Computed values

Ga7P3Bi3Sb [R3m]
functional: DFT-PBEsol
volume: 26.0 Å³ per atom

Y<sub>3</sub>Rh<sub>2</sub>Ag [P4/mmm, #123], under biaxial strain of -1.5% in the (001) plane
functional: DFT-r2SCAN
volume: 20.9 Å³ per atom

Na<sub>2</sub>InBiCl<sub>6</sub> [R3, #146]
functional: SevenNet-l3i5 (machine-learned potential)
volume: 30.7 Å³ per atom

W<sub>2</sub>PtAg [Amm2, #38]
functional: DFT-PBEsol
volume: 15.5 Å³ per atom

Ga<sub>3</sub>AlP<sub>3</sub>As [Amm2, #38]
functional: DFT-PBEsol
volume: 20.8 Å³ per atom

TaSn3S5Se3 [Pm]
functional: r²SCAN+rVV10
volume: 24.0 Å³ per atom

PbCd<sub>4</sub>TeSe<sub>4</sub> [Cm, #8]
functional: DFT-PBEsol
volume: 31.1 Å³ per atom

HfFePt<sub>2</sub> [P4/mmm, #123]
functional: DFT-HSE06
volume: 15.8 Å³ per atom

Au<sub>3</sub>Ga<sub>2</sub> [P-3m1, #164]
functional: MS-B86bl
volume: 18.5 Å³ per atom

Ag<sub>2</sub>GeS<sub>3</sub> [Cc, #9]
functional: r²SCAN+SOC
volume: 22.2 Å³ per atom
measured: Ag2GeS3 (Cmc21): volume = 22.06 Å³/atom (diffraction)

Ag₂BeGeTe₄ [I4̄2m]
functional: MACE-MPA-0 (machine-learned potential)
volume: 29.6 Å³ per atom

Hf<sub>2</sub>TiSe<sub>3</sub>Te<sub>3</sub> [P3m1, #156], under uniaxial strain of +3% in the [11-20] direction
functional: HSE06+D3(BJ)
volume: 25.3 Å³ per atom

AlInSiS [Cc, #9]
functional: DFT (LDA)
volume: 23.4 Å³ per atom

CaFe<sub>2</sub>Si<sub>2</sub> [Fmmm, #69]
functional: DFT-PBEsol
volume: 14.8 Å³ per atom

YZrIn [I4mm, #107]
functional: r²SCAN+SOC
volume: 25.6 Å³ per atom

CrB-type YSi
functional: rMS-RPBEl
volume: 21.9 Å³ per atom

Ta<sub>5</sub>W<sub>3</sub>N<sub>8</sub> [C2/m, #12]
functional: DFT-r2SCAN
volume: 10.5 Å³ per atom

SC16 GaAs [Pa-3]
functional: GFN1-xTB (tight binding)
volume: 22.1 Å³ per atom
measured: GaAs (F-43m): volume = 22.59 Å³/atom (diffraction)

In2ZnSiTe4 [I-42m]
functional: DFT-HSE06
volume: 30.4 Å³ per atom

Be<sub>4</sub>S<sub>3</sub>O [P-43m, #215]
functional: DFT-r2SCAN
volume: 12.2 Å³ per atom

RuO2 [P42/mnm], -1.5% biaxial strain in the (001) plane
functional: mBEEF
volume: 10.2 Å³ per atom
measured: unstrained RuO2 (P42/mnm): volume = 10.46 Å³/atom (diffraction)

WMo<sub>2</sub> [P4/nmm, #129]
functional: DFT-r2SCAN
volume: 15.7 Å³ per atom

CoAlSi [P4/nmm, #129]
functional: DFT-HSE06
volume: 12.9 Å³ per atom

RbIrS<sub>2</sub> [R3m, #160]
functional: DFT (LDA)
volume: 20.0 Å³ per atom

TiNbVW [F-43m, #216], at p = 6 GPa
functional: DFT-HSE06
volume: 15.3 Å³ per atom

Zr<sub>5</sub>Ta [P-62m, #189]
functional: DFT-PBEsol
volume: 21.6 Å³ per atom

stannite-type Cu<sub>2</sub>ZnSnSe<sub>4</sub>
functional: DFT-PBEsol
volume: 22.7 Å³ per atom
measured: volume = 22.93 Å³/atom (diffraction)

Au3VS3Se [R3m]
functional: vdW-DF3-opt1
volume: 24.7 Å³ per atom

InGa<sub>4</sub>N<sub>5</sub> [I-4, #82]
functional: PET-OMAD-S (machine-learned potential)
volume: 12.1 Å³ per atom

LiMgHgSb [F-43m, #216]
functional: DFT-r2SCAN
volume: 21.8 Å³ per atom

Sr<sub>2</sub>N<sub>2</sub>Cl [C2/c, #15]
functional: DFT-PBEsol
volume: 19.2 Å³ per atom

Pb4HgS3Se2 [I4mm]
functional: rev-vdW-DF2
volume: 26.6 Å³ per atom